First-principles data

SnCsBSe₃ (#6) | r2SCAN+rVV10 | calculated minimum direct band gap: 2.15 eV
Mo₂ScRbO₈ (#164) | HSE06 | calculated minimum direct band gap: 5.20 eV
MoMgLi₆O₆F₂ (#225) | HSE06 | calculated minimum direct band gap: 3.96 eV
CuZn2GaTe4 (I-42m) | r2SCANh | calculated minimum direct band gap: 1.74 eV | mass density: 5.77 g/cm3
Fe₂SrO₄ (#53) | r2SCAN+U | calculated minimum direct band gap: 3.13 eV
Ta2VFe3Sb3 (Imm2) | HSE06 | calculated minimum direct band gap: 1.85 eV
MnBe₂F₆ (#15) | r2SCAN+U+rVV10 | calculated minimum direct band gap: 5.25 eV
AgSbBr6 (R-3) | HSEsol | calculated minimum direct band gap: 1.39 eV | calculated Eg (with SOC): 1.24 eV | mass density: 4.99 g/cm3 | energy above the convex hull of competing phases: 31 meV per atom
TiCu₂O₃ (#12) | HSE06 | calculated minimum direct band gap: 3.02 eV | mass density: 4.95 g/cm3 | energy above the convex hull of competing phases: 49 meV per atom
TlCs₂PI₆ (#225) | HSE06 | calculated minimum direct band gap: 0.97 eV
Rb2TiTeS2 (Cmcm) | HSEsol | calculated minimum direct band gap: 1.61 eV | mass density: 3.77 g/cm3 | energy above the convex hull of competing phases: -35 meV per atom
Ti2O3(SO4) (Cccm) | HSE06 | calculated minimum direct band gap: 5.12 eV | mass density: 2.23 g/cm3
lithium metavanadate (#15) | r2SCAN | calculated minimum direct band gap: 2.79 eV; vs observed: band gap = 3.1 eV (powder, 295 K, diffuse reflectance)
scheelite-type calcium molybdate | r2SCAN | calculated minimum direct band gap: 3.80 eV; vs observed: band gap = 4.76 eV (single crystal, optical absorption edge)
molybdenum(V) oxide (#2) | HSE06 | calculated minimum direct band gap: 1.77 eV
Ba5P4 (Cmce) | HSE06 | calculated minimum direct band gap: 1.74 eV